Calculated properties

With HSEsol, we obtain for C at the N position in γ′-Fe3PtN (doped with 25% carbon) a net spin magnetization integrated over the cell of 37.22 μ_B and a maximum site-projected spin moment of 3.016 μ_B.
With DFT (PBEsol), we obtain for a (001) slab of Ge5Si in C2/m, #12 (10.2 Å slab, dangling bonds saturated with H) an E_vac − E_VBM of 4.6 eV.
With r2SCAN meta-GGA, we obtain for a (100) film of SrS3 (strontium trisulfide) (~13 Å thick, outermost S replaced by O) (remark: doubtful: the cells may differ in a second way, such as a distortion that only some of them made, so their differences needn't come from the stated change) an electron affinity (EA) of 2.8 eV.
With PET-MAD-S 1.6 (machine-learned potential), we obtain for a neutral vacant Ru site in Ru3Ge7 in Im-3m, #229 (40-site supercell, μ_Ge at the Ge-rich limit) an E_f of 1.7 eV.
With SOGGA, we obtain for HfTaTi2Se8 in C2/m, #12 (remark: doubtful: it includes the strain energy of another functional's geometry) a ΔE_f of -1.1 eV atom⁻¹.
Calculations on Ti at the Ta position in Li2TaBiO6 in R3, #146 (on 1 of 4 sublattice sites) with LDA+U yield a net spin magnetization integrated over the cell of 0.998 μ_B and a maximum site-projected spin moment of 0.162 μ_B.
With PET-MAD-S 1.6 (machine-learned potential), we obtain for P substituting for Se (site 1 of 4) in TaMoS2Se2 in P3m1 (1 in 12) (remark: doubtful: it includes the strain energy of another functional's geometry) a substitutional energy of 0.9 eV.
With r2SCAN+SOC, we obtain for the (110) surface of CsCl-type LaAg in Pm-3m (10.6 Å film) a work function φ of 2.9 eV.
Calculations on a neutral B self-interstitial in ScNbB3 in Cmcm, #63 (50-atom supercell) with r2SCAN meta-GGA yield a largest atomic shift in the host crystal of 0.309 Å.
With optB88-vdW, we obtain for Mg2PtPd3 in Cmmm, #65 (remark: doubtful: it includes the strain energy of another functional's geometry) a ΔE_f of -0.5 eV atom⁻¹.
With DFT (PBEsol), we obtain for a (100) slab of Mn5ZnGa2 in I4/mmm, #139 (3.8 Å thin film) (remark: doubtful) a net spin moment of 1.2 μ_B/atom.
With r2SCAN meta-GGA, we obtain for the (001) surface of Au8In2Ge in Immm (11.8 Å film) a mean nearest-neighbor separation of 2.701 Å, a slab thickness d between the centres of the outermost atoms of 10.51 Å and a minimum interatomic distance of 2.594 Å.
With r2SCAN+D3(BJ), we obtain for Sb2Te3 (diantimony tritelluride) in P-3m1, #164 a V/N of 33 Å³/atom. In the lab, Sb2Te3 (R-3m) shows a volume of 31.97 Å³/atom (302 K, diffraction).
With DFT (PBEsol), we obtain for Sn2Ge2BSi7 in P1, #1 (middle dopant pair) (remark: doubtful: the reference from which the result counts may be unsound) an energy of the pair relative to the two isolated defects of 0.176 eV.
Calculations on the (110) surface of FeB-type TiSi in Pnma (6.3 Å film) with r2SCAN meta-GGA yield a mean nearest-neighbor separation of 2.429 Å, a slab thickness d between the centres of the outermost atoms of 5.389 Å and a minimum interatomic distance of 2.348 Å.
Calculations on Ga at the Si position (next to 4 C) in Si2C (disilicon carbide) in I-4m2, #119 (on 1 of 20 sublattice sites) with PET-OMat-S (machine-learned potential) yield a substitutional energy of 0.1 eV.
Calculations on LaRu2Sb2 in I4/mmm, #139 with r2SCAN meta-GGA yield a ΔE_f of -0.6 eV atom⁻¹.
With HSE06 hybrid DFT, we obtain for Mg substituting for Sn (site 6 of 6) in Si7GeSn6 in Imm2 (1 in 12) a calculated energy gap between occupied and unoccupied states of 0.000 eV.
Calculations on NbTiS2Se2 in C2/m, #12 with r2SCAN+rVV10 yield a D(E) averaged from about 0.4 eV below to about 0.4 eV above E_F of 0.449 states/eV per atom.
With optB86b-vdW, we obtain for a (100) slab of SrScHfPt2 in I-4m2, #119 (9.1 Å thin film) a work function φ of 3.6 eV.
Calculations on a neutral vacant In site (site 4 of 4) in ordered InSe0.75S0.25 in R3m, #160 (32-atom supercell) with r2SCAN+D3(BJ) (remark: doubtful: the moment doesn't fit the electron count, so bands are partly filled on this k-mesh) yield a net spin magnetization integrated over the cell of 0.668 μ_B and a maximum site-projected spin moment of 0.184 μ_B.
Calculations on a neutral O vacancy (site 3 of 5) in ScAgH4Cr2O10 in P-1 (36-atom cell) with AM05 yield a net spin magnetization integrated over the cell of 2 μ_B.
With HSE06 hybrid DFT, we obtain for a neutral Al-on-Ga antisite (site 2 of 3) in YGa6AlN8 in P-42m, #111 (32-atom cell, chemical potentials of the pure elements) an E_f of -1.8 eV.
Calculations on Sn at the P position (next to 3 Al and 1 In) in ordered In0.125Al0.875P0.25As0.75 in R3m, #160 (on 1 of 6 sublattice sites) with DFT (PBEsol) yield a calculated largest energy gap near the Fermi level of 0.951 eV and a calculated energy gap between occupied and unoccupied states of 0.000 eV.